First-principles data

With r2SCAN+U, we obtain for trigonal Mg4VO5 in P-3m1 a net spin moment of 0.0 Bohr magnetons per atom.
With DFT-r2SCAN, we obtain for the (113) surface of YHfZr4GeNbO16 in P-42m a surface formation energy of 1.4 J/m^2.
With r2SCAN+rVV10, we obtain for SiB6As in P-1 a ΔH_f of -0.2 eV atom⁻¹.
With DFT-r2SCAN, we obtain for scheelite-type SrMoO4 in I41/a an ω_max(Γ) without LO-TO splitting of 902 cm^-1, a position of the strongest Raman peak between 700 and 1400 cm⁻¹ of 902 cm^-1, a scattering efficiency S of the strongest band at Raman shifts from 700 to 1400 cm⁻¹ of 305.9 10⁻⁹ per cm and steradian, an area of the most intense Raman band in the 700–1400 cm⁻¹ range as a percentage of the full-spectrum area of 36 % and a total Raman scattering efficiency in the 700–1400 cm⁻¹ range (excluding LO modes) of 392.3 10⁻⁹ per cm and steradian. Experimentally, SrMoO4 (I41/a) has a highest zone-centre phonon of 887 cm⁻¹ (powder, Raman).
Calculations on monoclinic CsScIBr3 in P21/c with DFT-HSE06 yield a V/N of 44 Å³/atom.
With DFT-r2SCAN, we obtain for the hexagonal Ta2N(0001) surface in P-31m a surface formation energy of 2.8 J/m^2.
Calculations on the (110) surface of Tc5BeSi2 in I4/mcm with DFT-r2SCAN yield an E_vac − E_F of 4.6 eV.
With r2SCAN+rVV10, we obtain for γ-In2Se3 a V/N of 29 Å³/atom. Experiment gives In2Se3 (P61) a volume of 28.22 Å³/atom (diffraction).
Calculations on rhombohedral FeAu2RhO4 in R-3m with r2SCAN+U yield a computed minimum direct band gap of 0.88 eV.
Calculations on cubic ZrOSe in P213 with DFT-r2SCAN yield a D_calc of 6.19 g cm⁻³, a formation energy ΔE_cp relative to the most competing phases of 34 meV per atom and a cohesive energy (E_coh) of 6.31 eV atom⁻¹.
With the Boltzmann equation for a metal (r2SCAN, scaled by Ziman's formula, with PBEsol's spin-orbit correction), we obtain for tetragonal HfAl3 in I4/mmm (spin-orbit: if heavy) a ρ_ph(77 K) from Ziman's formula (r2SCAN, with any SOC correction) of 1.55 micro-ohm cm.
Calculations on trigonal MgTa3N4 in P-3m1 with DFT-r2SCAN yield a ΔH_f of -1.2 eV atom⁻¹.